WGeSi in P4/nmm by PBEsol (remark: without LO-TO splitting) → highest zone-center phonon frequency 406 cm-1
BeZnS2 in R3m, +1% uniaxial deformation along [0001] by PBEsol (remark: without LO-TO splitting) → highest zone-center phonon frequency 565 cm-1
W2IrPt in Pmm2 by PET-OMAD-S (machine-learned potential) (remark: without LO-TO splitting) → highest zone-center phonon frequency 189 cm-1
B2 CoAl in Pm-3m, under 12 GPa pressure by PET-OMAD-S (machine-learned potential) (remark: without LO-TO splitting) → highest zone-center phonon frequency 375 cm-1
chalcopyrite CuGaS2 by PBEsol (remark: without LO-TO splitting) → highest zone-center phonon frequency 355 cm-1; vs measured: highest zone-centre phonon 372 cm⁻¹ (chalcopyrite, Raman spectroscopy)
rock-salt BaS in Fm-3m, -2.4% biaxial strain in the (110) plane by PBEsol (remark: without LO-TO splitting) → highest zone-center phonon frequency 180 cm-1; vs measured: unstrained BaS (Fm-3m): highest zone-centre phonon 150 cm⁻¹ (infrared reflection TO mode)
Na2Te in Fm-3m, (001) plane strained biaxially by -0.8% by PBEsol (remark: without LO-TO splitting) → highest zone-center phonon frequency 158 cm-1
TiTaAg2 in P-6m2 by EAM (force field) (remark: without LO-TO splitting) → highest zone-center phonon frequency 210 cm-1
ScInGaN3 in P3m1 by PBE (remark: without LO-TO splitting) → highest zone-center phonon frequency 607 cm-1
In2AlN3 in P3m1 by PET-OMAD-S (machine-learned potential) (remark: without LO-TO splitting) → highest zone-center phonon frequency 729 cm-1
B2 MgAg in Pm-3m by LDA (remark: without LO-TO splitting) → highest zone-center phonon frequency 217 cm-1
NiSn2 in P-3m1 by MACE-MPA-0 (machine-learned potential) (remark: without LO-TO splitting) → highest zone-center phonon frequency 193 cm-1